With G0W0@HSE06, we obtain for cesium lithium molybdate (CsLiMoO₄) (#216) (start: HSE06) a lowest direct HSE06+G0W0 bandgap of 7.59 eV and a minimum direct gap minus fundamental gap (G0W0 on HSE06) of 0.00 eV. In the lab, CsLiMoO4 (F-43m) shows an optical gap of 4.2 eV (single crystal, optical absorption edge).